DFT results

ceria (CeO2) (Fm-3m)
functional: PET-OMat-S (machine-learned potential)
direction-averaged lattice contribution to the thermal conductivity at 300 K: 11.64 W/m·K
isotopically pure lattice thermal conductivity κ_pure at 300 K, averaged over x, y and z: 11.65 W/m·K
observed: thermal conductivity = 11.7 W/(m K) (320 K)

S (Cmme, No. 67), under 1 GPa
functional: r2SCAN+D3(BJ)
lowest optical-branch frequency at the BZ center (negative for an imaginary mode): 78.43 1/cm

As₂B₅P₂Sb (R3m, No. 160)
functional: PBEsol
mean atomic volume: 13.6 Å³/atom

CoGaMn₂ (P4mm, No. 99), at the lattice parameters of Mn₂CoAl
functional: r2SCAN
remark: doubtful: a reported test of magnetic order or of stability may not show what is said of it
net spin moment: 1.97 Bohr magnetons per atom
observed: unstrained CoGaMn2 (F-43m): saturation moment per atom = 0.525 μB (5 K, magnetometry)

Pb₃Si₃Sn₂ (Cmm2, No. 35), -1% equibiaxial strain in (001)
functional: PBEsol
remark: without LO-TO splitting
maximum zone-center phonon frequency (no LO-TO splitting): 376 1/cm

LaNaSe₂ (R3̄m, No. 166)
functional: r2SCAN
length of lattice vector a: 4.371 angstrom
c: 20.74 angstrom
density ρ: 4.643 g cm⁻³
average nearest-neighbor distance: 3.039 angstrom
avg. distance from Se to its 6 NNs: 3.059 angstrom
observed: a = 4.348, c = 20.79 Å (NaFeO2 type)

MgSe (P4₂/mnm, No. 136), [001]–[110] shear strain: +2.25%
functional: PBEsol
lowest optical-branch frequency at the BZ center (negative for an imaginary mode): 22.62 1/cm
direction-averaged lattice contribution to the thermal conductivity at 300 K: 6.045 W/m·K
κ_ph(300 K) perpendicular to the c axis: 5.470 W/m·K
lattice thermal conductivity parallel to c (300 K): 7.196 W/m·K
isotopically pure lattice thermal conductivity κ_pure at 300 K, averaged over x, y and z: 6.227 W/m·K

K₂PtS₂ (Immm, No. 71), +1% equibiaxial strain in (010)
functional: r2SCAN
strain energy per atom: 1.488 meV per atom
average in-plane normal stress (+ tensile, − compressive): 0.978 GPa